crystal & space group & system & method & remark & result & experiment \\
\hline
calcium oxide (CaO) & Pm$\bar{3}$m, #221 & at a pressure of 4 GPa & SCAN+rVV10 & - & harmonic average of the effective mass of holes over crystal directions 0.717 m_0 & - \\
V & P6$_{3}$/mmc, #194 & - & rev-vdW-DF2+SOC & - & calculated VBM–CBM gap 0.0 eV & V (Im-3m): band gap 0 eV (a metal, no gap) \\
intermetallic Mn$_{3}$Fe$_{4}$Co & P2/m, #10 & - & BEEF-vdW & - & net magnetization 1.7 μB per atom & - \\
Cu$_{2}$GeS$_{3}$ & Imm2, #44 & - & r2SCAN & - & cell volume per atom 18 Å³/atom & - \\
InAlSbAs & P3m1, #156 & - & r2SCAN & - & compression modulus 57 GPa & - \\
HfRh5 & Cmmm & -0.5% biaxial strain in the (001) plane & HSE12s & - & density of electronic states g(E) within roughly 0.2 eV on either side of the Fermi level 0.677 states/eV per atom; total energy per atom referenced to zero strain 0.921 meV/atom; direction-averaged in-plane stress σ$_{ip}$ (positive for tension) -2.108 GPa & - \\
niobium tin oxide (Nb$_{2}$SnO$_{6}$) & C2/c, #15 & - & MACE-MPA-0 (machine-learned potential) & - & heat of formation -2.5 eV atom⁻¹ & - \\
hafnium zirconium oxide (HfZr$_{3}$O$_{8}$) & P1, #1 & (001) plane strained biaxially by -0.75% & MACE-MPA-0 (machine-learned potential) & - & cell volume per atom 12 Å³/atom & - \\
V4GaS8 & F-43m & -0.75% biaxial strain in the (001) plane & PET-OMAD-S (machine-learned potential) & - & total energy per atom referenced to zero strain 0.751 meV/atom; direction-averaged in-plane stress σ$_{ip}$ (positive for tension) -1.020 GPa & - \\
copper gallium bromide (CuGaBr$_{4}$) & I$\bar{4}$, #82 & - & AM05 & - & arithmetic mean of the Voigt and Reuss shear moduli 5.41 GPa; E$_{Hill}$ 12.84 GPa; elastic constant C$_{11}$ 11.32 GPa; elastic constant C$_{12}$ 0.90 GPa; elastic constant C$_{13}$ 6.75 GPa & - \\
bismuth bromide (BiBr$_{3}$) & R$\bar{3}$, #148 & - & r²SCAN+D3(BJ) & - & compression modulus 11 GPa & - \\
Au5Sn4Bi & P3m1 & - & HSE06 & - & calculated VBM–CBM gap 0.0 eV & - \\
cobalt platinum silicide (Co$_{3}$Pt$_{2}$Si$_{5}$) & C2/m, #12 & - & PBEsol & - & cell volume per atom 12 Å³/atom & - \\
sodium tantalum bismuth sulfide (Na$_{2}$TaBiS$_{6}$) & R$\bar{3}$, #148 & - & PBEsol & - & theoretical density 4.575 g/cm3; average nearest-neighbor distance 2.509 Å; a-axis length 6.904 Å; length of lattice vector c 16.57 Å; ⟨d$_{NN}$⟩ (S site, 3-fold coordination) 2.619 Å & - \\
GeTe & I4/mmm, #139 & - & r²SCAN+rVV10 & - & cell volume per atom 27 Å³/atom & GeTe (Fm-3m): volume 27.16 Å³/atom (diffraction) \\
C$_{10}$H$_{12}$O$_{8}$ & P$\bar{1}$, #2 & at a pressure of 1 GPa & rVV10 & doubtful & harmonic average of the effective mass of holes over crystal directions 4.931 m_0 & - \\